formula & space group & system & experimental value & theory & computed energy band gap [eV] \\
\hline
zircon-type LuVO$_4$ & I4$_1$/amd, tetragonal & - & optical gap = 3.76 eV (at an unstated temperature, by optical absorption, on a single crystal) & B3PW91 & 4.71 \\
ordered BaAl$_{0.5}$Ga$_{0.5}$SnH & P3m1, trigonal & 2 + 2 superlattice & - & DFT-HSE06 & 1.01 \\